Computed values

* CoMnV<sub>2</sub>O<sub>7</sub> in C2: PBEsol ⟨d⟩ from the Co site to its 6 NNs 2.018 Å
* Ag<sub>6</sub>TeSe<sub>5</sub> in P3m1, -4.5% biaxial strain in the (0001) plane: PBE a 4.233 Å, lattice constant c 19.68 Å, volumetric mass density 6.359 g/cm³, average nearest-neighbor distance 2.553 Å, shortest bond length from Ag to its first coordination sphere 2.557 Å, longest Ag–neighbour distance in the first coordination sphere 2.763 Å
* zinc-blende boron nitride: MACE-MPA-0 (machine-learned potential) G<sub>VRH</sub> 307.0 GPa, Young's modulus (Voigt–Reuss–Hill average) 713.0 GPa, elastic stiffness coefficient c<sub>11</sub> 682.0 GPa, elastic stiffness coefficient c<sub>12</sub> 184.8 GPa, elastic stiffness coefficient c<sub>44</sub> 353.6 GPa, Hill-averaged Poisson ratio 0.161; vs experimental value: shear modulus = 409 GPa (cubic, isotropic average), Young's modulus = 850 GPa (cubic, ceramic, 298 K), C11 = 820 GPa, C12 = 190 GPa (cubic, 298 K), C44 = 480 GPa (cubic), Poisson's ratio = 0.15 (cubic)
* NbSeTe in P6<sub>3</sub>mc: PBE+D3(BJ) bulk modulus 46 GPa
* bismuth oxyselenide in I4/mmm: PBE formation enthalpy -0.92 eV per atom; vs experimental value: formation enthalpy = -437.7 kJ/mol (298 K, temperature dependence of measured decomposition pressure)
* BiOBr in Pnma, +1.5% biaxial strain in the (001) plane: PBEsol calculated bandgap energy 2.67 eV; vs experimental value: unstrained BiOBr (matlockite, P4/nmm): band gap = 2.7 eV (approximate value)
* Rb2KNbO8 in I-42m: PBEsol calculated bandgap energy 2.84 eV
* Pb<sub>3</sub>ZrTi<sub>2</sub>O<sub>9</sub> in Pmm2: PBEsol formation enthalpy -2.42 eV per atom
* Sc<sub>2</sub>ZnSi in P4/mmm, at 3 GPa: PET-OMAD-S (machine-learned potential) (remark: doubtful: it relaxed to a cell whose proportions differ from the given one's by over 8%) cell volume per atom 16.9 Å³/atom
* K4ZnBiAs in R3m, -0.5% biaxial strain in the (10-10) plane: PBE total energy per atom referenced to zero strain 0.193 meV/atom, average in-plane stress (σ<sub>xx</sub> + σ<sub>yy</sub>)/2 (tensile > 0) -0.150 GPa
* ThSi in Pnma: PBEsol Debye temperature (elastic) 248.7 K
* Cd3S2Se in P3m1: r²SCAN formation enthalpy -0.80 eV per atom
* AuLi2AsTe4 in P-42m, -1.6% biaxial strain in the (110) plane: PBE+D4 density of states within about 0.2 eV of the Fermi energy 0.466 states/eV per atom, total energy per atom referenced to zero strain 1.047 meV/atom, average in-plane stress (σ<sub>xx</sub> + σ<sub>yy</sub>)/2 (tensile > 0) -0.271 GPa
* ordered Cd<sub>0.5</sub>Hg<sub>0.5</sub>S in P3m1, -2% uniaxial strain along [0001]: PBEsol (remark: without LO-TO splitting) top zone-centre optical mode 293 cm-1
* TaTiMo2Se8, sheet: r²SCAN work function φ 5.62 eV
* Mg6VMn6 in C222: PBE a 5.067 Å, b lattice parameter 8.961 Å, lattice constant c 9.677 Å
* tungsten monophosphide in P-6m2, +2% uniaxial strain along [11-20]: SevenNet-l3i5 (machine-learned potential) cell volume per atom 14.6 Å³/atom; vs experimental value: unstrained WP (Pnma): volume = 14.39 Å³/atom (diffraction)
* CuAlHfTiO6 in R3: PBE cell volume per atom 10.6 Å³/atom
* PtNi<sub>2</sub> in I4/mmm: PBEsol a 2.649 Å, lattice constant c 10.32 Å, volumetric mass density 14.32 g/cm³, average nearest-neighbor distance 2.489 Å
* CuScCl<sub>4</sub> in P2/m, on the lattice of CuInCl4: LDA (remark: doubtful) CBM effective mass 1.87 m₀
* ordered GaP<sub>0.5</sub>As<sub>0.5</sub> in P3m1, +4.5% shear strain between [11-20] and [1-100]: PBEsol calculated bandgap energy 0.65 eV; vs experimental value: unstrained GaP0.5As0.5 (alloy, F-43m): band gap = 2.05 eV
* Ge5Si in I-4m2: TPSS calculated bandgap energy 0.43 eV
* Hf2SrBaO6 in #38: HSE06@PBE calculated minimum vertical band gap 5.675 eV
* NbWTe4, sheet, +3% biaxial strain in its plane: r²SCAN total energy per atom referenced to zero strain 16.86 meV/atom, avg. in-plane σ<sub>2D</sub> (tension > 0) 2.398 N/m